{"compound": "PdNa2H4", "space_group": "I4/mmm", "method": "HSE12s", "computed electronic band gap [eV]": 3.61}
{"compound": "AlBN2", "space_group": "Pmn21", "system": "+3% biaxial strain in the (100) plane, other dimensions held", "method": "AK13", "computed smallest direct gap [eV]": 5.452}
{"compound": "ordered Mg0.25Hg0.25Zn0.5Te", "space_group": "P3m1", "method": "DFT-PBEsol", "wavenumber of the lowest-lying optical phonon at the Brillouin zone centre (negative if imaginary) [cm-1]": 20.34}
{"compound": "Mo2CuRh", "space_group": "I4/mmm", "method": "MACE-MPA-0 (machine-learned potential)", "arithmetic mean of the Voigt and Reuss shear moduli [GPa]": 79.03, "Hill-averaged Young's modulus [GPa]": 214.2, "elastic stiffness c11 [GPa]": 307.3, "elastic stiffness c12 [GPa]": 249.6, "elastic stiffness c13 [GPa]": 192.7, "elastic stiffness c33 [GPa]": 337.4}
{"compound": "diamond-cubic Ge", "space_group": "Fd-3m", "method": "Tersoff (force field)", "remark": "without LO-TO splitting", "top zone-centre optical mode [cm-1]": 330, "observed": "highest zone-centre phonon 300 cm⁻¹ (at room temperature, by Raman spectroscopy, on intrinsic Ge)"}
{"compound": "GaV2N", "space_group": "R-3m", "method": "r²SCAN+D3(BJ)-ATM", "volume per atom [Å^3/atom]": 11.6}
{"compound": "GaInO3 II", "system": "-2.25% uniaxial strain along [11-20]", "method": "r²SCAN+D4", "static εr": 11.5}
{"compound": "GaCoGe", "space_group": "F-43m", "method": "DFT-r2SCAN", "mean density of states in a window of roughly ±0.2 eV centred on EF [states/eV per atom]": 0.612, "average electron speed at the Fermi level [10⁵ m/s]": 6.235}
{"compound": "VRh", "space_group": "Pm-3m", "method": "PBEsol+DMFT", "long-time d-shell moment in the paramagnet (maximum over sites) [Bohr magnetons]": 1.153, "largest equal-time local magnetic moment of any d shell [Bohr magnetons]": 2.159, "quasiparticle mass renormalization": 1.909}
{"compound": "ZnCN2 (zinc cyanamide)", "space_group": "I-42d", "system": "-1.5% uniaxial strain along [110]", "method": "DFT-r2SCAN", "wavenumber of the lowest-lying optical phonon at the Brillouin zone centre (negative if imaginary) [cm-1]": 56.80, "mean electronic dielectric constant ε∞": 3.487, "polarization-averaged long-wavelength refractive index": 1.867}
{"compound": "VSi2 (vanadium disilicide)", "space_group": "P6222", "system": "on the lattice of HfSi2", "method": "DFT-PBEsol", "remark": "without LO-TO splitting", "top zone-centre optical mode [cm-1]": 281}
{"compound": "NOBrF4", "space_group": "I4cm", "system": "at 3 GPa", "method": "PET-OMAD-S+D3(BJ) (machine-learned potential)", "remark": "without LO-TO splitting", "top zone-centre optical mode [cm-1]": 2240}
{"compound": "B3N2P", "space_group": "R32", "method": "rev-vdW-DF2", "remark": "doubtful", "CBM effective mass [m₀]": 0.97}
{"compound": "CsGaH4", "space_group": "F-43m", "method": "r²SCAN+D4", "formation energy from the elements [eV atom⁻¹]": -0.27}
{"compound": "AlHfTi6", "space_group": "P-6m2", "system": "+0.5% biaxial strain in the (0001) plane", "method": "DFT-r2SCAN", "unit-cell edge length a [Å]": 5.939, "cell length c [Å]": 4.668, "density ρ [g cm⁻³]": 5.737, "mean nearest-neighbour distance [Å]": 2.892, "shortest Al–neighbor distance in the first coordination shell [Å]": 2.885, "maximum distance from Al to its first-shell neighbors [Å]": 2.970}
{"compound": "Au6Mg3Ca2Li", "space_group": "Cmmm", "method": "MACE-MPA-0 (machine-learned potential)", "θD from elastic constants [K]": 187.8}
{"compound": "Ba2BN2Br", "space_group": "R-3m", "method": "DFT-r2SCAN", "formation energy from the elements [eV atom⁻¹]": -1.66}
{"compound": "TaZr3Si4", "space_group": "Pm", "method": "DFT (LDA)", "formation energy from the elements [eV atom⁻¹]": -0.89}
{"compound": "MoRbTeO6", "space_group": "P312", "method": "r²SCAN-L", "remark": "doubtful: a missing or small moment may come from starting with too little spin, or none", "mean density of states in a window of roughly ±0.2 eV centred on EF [states/eV per atom]": 0.210}
{"compound": "Ti2Ge3C5", "space_group": "R3m", "method": "DFT-PBEsol", "remark": "doubtful", "κL,c(300 K) [W/mK]": 35.88}
{"compound": "YAt3", "space_group": "Cmcm", "method": "rVV10", "wavenumber of the lowest-lying optical phonon at the Brillouin zone centre (negative if imaginary) [cm-1]": 19.99}
{"compound": "eta-manganese(II) nitride", "system": "-1.6% uniaxial strain along [001]", "method": "DFT-r2SCAN", "mean density of states in a window of roughly ±0.4 eV centred on EF [states/eV per atom]": 0.307, "Γ-point frequency of the computational cell's topmost phonon branch [cm-1]": 677.2, "largest local magnetic moment (spin contribution) [Bohr magnetons]": 3.510, "observed": "unstrained Mn3N2 (I4/mmm): ordered moment 3.4 μB (for Mn, 11 K, neutron powder diffraction)"}
{"compound": "Hf3S", "space_group": "R-3c", "system": "on the lattice of Ti3S", "method": "HSE12s+SOC", "computed electronic band gap [eV]": 0.00}
{"compound": "Cs2KRbPt2C4", "space_group": "Cm", "method": "DFT-r2SCAN", "mixing enthalpy with respect to P3m1 CsRbPtC2 and P3m1 CsKPtC2 [meV atom⁻¹]": -0.139}
{"compound": "PbCaAg2Cl6", "space_group": "R3", "method": "DFT-PBEsol", "formation energy from the elements [eV atom⁻¹]": -1.25}
{"compound": "In2Al5P3Bi4", "space_group": "R3m", "method": "r²SCAN+D3(BJ)", "formation energy from the elements [eV atom⁻¹]": -0.12}
{"compound": "Bi2OS2", "space_group": "P4/nmm", "method": "DFT (LDA)", "wavenumber of the lowest-lying optical phonon at the Brillouin zone centre (negative if imaginary) [cm-1]": 24.68}
{"compound": "HfRhPdCu", "space_group": "Pmmm", "method": "DFT-r2SCAN", "formation energy from the elements [eV atom⁻¹]": -0.73}
{"compound": "Ti2ZrZn3", "space_group": "P4/mmm", "system": "on the lattice of Ti2NbZn3", "method": "DFT-HSE06", "mean density of states in a window of roughly ±0.2 eV centred on EF [states/eV per atom]": 0.675}
{"compound": "V3Si2", "space_group": "P4/mbm", "method": "rMS-RPBEl", "formation energy from the elements [eV atom⁻¹]": -0.50}
{"compound": "ScSr2", "space_group": "I4/mmm", "method": "MACE-MPA-0 (machine-learned potential)", "elastic stiffness c44 [GPa]": 18.84, "Poisson's ratio from the Hill-averaged bulk and shear moduli": 0.292, "vL (polycrystal) [km/s]": 3.427, "transverse elastic wave velocity in the polycrystal [km/s]": 1.857, "θD from elastic constants [K]": 178.2}
{"compound": "Sn4N", "space_group": "Cmmm", "method": "DFT (LDA)", "remark": "without LO-TO splitting", "top zone-centre optical mode [cm-1]": 186}